{"compound": "Hg₄SSeTe₂", "space_group": "No. 160", "system": "cell parameters taken from Cd₄SSeTe₂", "method": "DFT-r2SCAN", "remark": "without LO-TO splitting", "maximum zone-center phonon frequency (no LO-TO splitting) [cm^-1]": 242}
{"compound": "BaFBr", "space_group": "No. 187", "system": "cell parameters taken from BaFI", "experiment": "unstrained BaFBr (P4/nmm): optical gap 7.6 eV (excitation spectrum threshold)", "method": "DFT-HSE06", "computed Eg^dir [eV]": 5.516}
{"compound": "MgCd₂HgSe₄", "space_group": "No. 121", "method": "DFT (LDA)", "ΔEf [eV per atom]": -0.61}
{"compound": "Lu₂PdAg", "space_group": "No. 123", "method": "DFT-PBEsol", "remark": "without LO-TO splitting", "maximum zone-center phonon frequency (no LO-TO splitting) [cm^-1]": 128}